{"formula": "AuCu3-type Sn₃Gd", "xc": "r²SCAN", "interband ε2 (0.5 eV)": 106, "interband ε2 (0.75 eV)": 45, "interband ε2 (1 eV)": 44, "interband ε2 (1.25 eV)": 42, "interband ε2 (1.5 eV)": 34, "interband ε2 (2 eV)": 23}
{"formula": "rhombohedral Bi₂S₃", "sg": "R3̄m, rhombohedral", "experimental value": "Bi2S3 (Pnma): Young's modulus = 41.5 GPa, bulk modulus = 36.6 GPa (pressure-volume equation of state); Bi2S3 (bismuthinite, Pnma): density = 6.78 g/cm³", "xc": "r2SCAN+rVV10", "shear modulus [GPa]": 21.4, "Young's modulus [GPa]": 53.4, "Poisson ratio": 0.25, "density [g/cm³]": 6.52, "hydrostatic bulk modulus [GPa]": 30.8, "universal anisotropy index": 1.8}
{"formula": "Sr3CaRhO6", "sg": "R-3c", "xc": "r²SCAN", "quadrupole coupling size (Ca) [MHz]": 5.75, "highest NQR line (Ca) [MHz]": 1.23, "field gradient Vzz (Rh) [×10²¹ V/m²]": -16.8, "field gradient's asymmetry (Rh)": 0.20, "field gradient Vzz (O) [×10²¹ V/m²]": 9.36, "field gradient's asymmetry (O)": 0.11}
{"formula": "Fe4Pd2Pt3", "sg": "C2/m", "xc": "r²SCAN", "formation energy [eV/atom]": -0.25}
{"formula": "monoclinic Sn₄Cu₂Ca₃", "sg": "C2/m, monoclinic", "xc": "r²SCAN", "interband ε2 (0.5 eV)": 23, "interband ε2 (0.75 eV)": 15, "interband ε2 (1 eV)": 12, "interband ε2 (1.25 eV)": 15, "interband ε2 (1.5 eV)": 17, "interband ε2 (2 eV)": 19}
{"formula": "tetragonal SnPd₃Ba₂Sb₄", "sg": "P4̄m2, tetragonal", "xc": "r2SCAN+rVV10", "field gradient Vzz (Ba) [×10²¹ V/m²]": -2.50, "field gradient's asymmetry (Ba)": 0.44, "quadrupole coupling size (Ba) [MHz]": 14.2, "highest NQR line (Ba) [MHz]": 7.34, "field gradient Vzz (Sn) [×10²¹ V/m²]": -14.9, "field gradient's asymmetry (Sn)": 0.00}
{"formula": "monoclinic Cd₃Cs₂F₈", "sg": "C2/m, monoclinic", "xc": "r²SCAN", "formation energy [eV/atom]": -2.61}
{"formula": "Ca3LaSb3", "sg": "P213", "xc": "r2SCAN + spin-orbit coupling", "r2SCAN gap with the coupling [eV]": 0.89}
{"formula": "hexagonal Pd₁₂Sr₂Ge₇", "sg": "P6̄, hexagonal", "xc": "r²SCAN", "electrons per atom (filled shells, Pd 4d)": 9.3, "band centre from the Fermi level (filled shells, Pd 4d) [eV]": -3.38, "electrons per atom (filled shells, Ge 4s)": 1.5, "band centre from the Fermi level (filled shells, Ge 4s) [eV]": -9.00, "electrons per atom (filled shells, Ge 4p)": 2.9, "band centre from the Fermi level (filled shells, Ge 4p) [eV]": -3.63}
{"formula": "monoclinic PdCuTe₂", "sg": "C2/m, monoclinic", "xc": "r²SCAN", "formation energy [eV/atom]": -0.19}
{"formula": "rhombohedral Pt₂ScSr", "sg": "R3̄m, rhombohedral", "xc": "r²SCAN", "resistivity times mean free path along worst axis [×10⁻¹⁶ Ω m²]": 22.0}
{"formula": "tetragonal Au₃RuSc₄", "sg": "P4/mmm, tetragonal", "xc": "r²SCAN", "colour CIELAB (L*)": 71, "colour CIELAB (a*)": -1, "colour CIELAB (b*)": 9, "colour CIELAB (C*)": 9}
{"formula": "tetragonal Pd₄ScSr₂Ge₃", "sg": "P4̄m2, tetragonal", "xc": "r²SCAN", "width of hyperbolic range [eV]": 0.00, "mean interband ε2 from 800 to 2500 nm": 34}
{"formula": "triclinic C₁₆H₁₄F₃NO₃", "sg": "P1̄, triclinic", "xc": "r2SCAN+rVV10", "hole mass (at 3° from [110]) [m_e]": 27, "hole mass (at 22° from a) [m_e]": 35}
{"formula": "tetragonal AuPt₄Ni", "sg": "P4/mmm, tetragonal", "xc": "r²SCAN", "states at the Fermi level [per eV per atom]": 0.65}
{"formula": "YCu3As2", "sg": "P-3m1", "xc": "HSE06", "computed band gap [eV]": 0.00}
{"formula": "monoclinic Sn₃InCa₃", "sg": "C2/m, monoclinic", "xc": "r²SCAN", "remark": "elastically unstable", "elastic constant (C46) [GPa]": -17.3}
{"formula": "orthorhombic Zr₂N₂Se", "sg": "Immm, orthorhombic", "xc": "r²SCAN", "formation energy [eV/atom]": -1.84}
{"formula": "monoclinic SrAs₂O₄", "sg": "C2, monoclinic", "xc": "HSE06", "computed band gap [eV]": 5.10}
{"formula": "stannite CdCu₂GeS₄", "xc": "r²SCAN", "field gradient Vzz (Cu) [×10²¹ V/m²]": -0.50, "field gradient's asymmetry (Cu)": 0.00, "quadrupole coupling size (Cu) [MHz]": 2.66, "highest NQR line (Cu) [MHz]": 1.33, "field gradient Vzz (Cd) [×10²¹ V/m²]": 5.63, "field gradient's asymmetry (Cd)": 0.00}
{"formula": "monoclinic Ga₃Ag₄Mg", "sg": "C2/m, monoclinic", "xc": "r²SCAN", "interband ε2 (3 eV)": 7.6, "interband ε2 (5 eV)": 3.6}
{"formula": "rhombohedral Mo₂WV₂", "sg": "R3̄m, rhombohedral", "xc": "r²SCAN", "shear modulus [GPa]": 94.5, "Young's modulus [GPa]": 252, "Poisson ratio": 0.33, "density [g/cm³]": 10.8, "hydrostatic bulk modulus [GPa]": 252, "universal anisotropy index": 0.53}
{"formula": "monoclinic GaP₂O₆F", "sg": "C2/c, monoclinic", "xc": "r²SCAN", "mean electron effective mass [m_e]": 0.60}
{"formula": "rhombohedral AcMo₃B₄O₁₂", "sg": "R32, rhombohedral", "xc": "r2SCAN+U", "largest spin moment within a sphere [μB]": 1.75}
{"formula": "tetragonal Ag₂RaO₄", "sg": "I4₁/a, tetragonal", "xc": "r2SCAN + spin-orbit coupling", "valence spin splitting [meV]": 0.00, "valence spin splitting coefficient α [eV Å]": 0.00, "conduction spin splitting [meV]": 0.00, "conduction spin splitting coefficient α [eV Å]": 0.00}
{"formula": "monoclinic LaK₃Cl₆", "sg": "P2₁/c, monoclinic", "xc": "HSE06", "computed band gap [eV]": 6.87}
{"formula": "monoclinic Y₃GeTe₂", "sg": "C2/c, monoclinic", "xc": "r2SCAN+rVV10", "states at the Fermi level per eV per atom of its element (Y 4d)": 0.52, "states at the Fermi level per eV per atom of its element (Ge 4s)": 0.003, "states at the Fermi level per eV per atom of its element (Ge 4p)": 0.095, "states at the Fermi level per eV per atom of its element (Te 5s)": 0.003, "states at the Fermi level per eV per atom of its element (Te 5p)": 0.056}
{"formula": "monoclinic Ir₂Sr₂Ge", "sg": "C2/c, monoclinic", "xc": "r²SCAN", "reflectance (450 nm) [%]": 43, "reflectance (550 nm) [%]": 45, "reflectance (633 nm) [%]": 43, "reflectance (650 nm) [%]": 43}
{"formula": "AgCu2GeS4", "sg": "I-42m", "xc": "r²SCAN", "bulk modulus [GPa]": 78}
{"formula": "monoclinic CdH₄P₂O₄", "sg": "C2/c, monoclinic", "xc": "r2SCAN+rVV10", "electrons per atom (filled shells, Cd 4d)": 9.9, "band centre from the valence band top (filled shells, Cd 4d) [eV]": -5.58, "electrons per atom (filled shells, H 1s)": 1.1, "band centre from the valence band top (filled shells, H 1s) [eV]": -3.93, "electrons per atom (filled shells, P 3p)": 1.9, "band centre from the valence band top (filled shells, P 3p) [eV]": -4.90}
{"formula": "tetragonal Ga₂RhNiCo₂Mn₂", "sg": "P4̄m2, tetragonal", "xc": "r²SCAN", "volume [Å³/atom]": 12.3}
{"formula": "Rb3SrPu2O9", "sg": "Cm", "xc": "r2SCAN+U", "energy above hull [meV/atom]": 46, "density [g/cm³]": 6.43}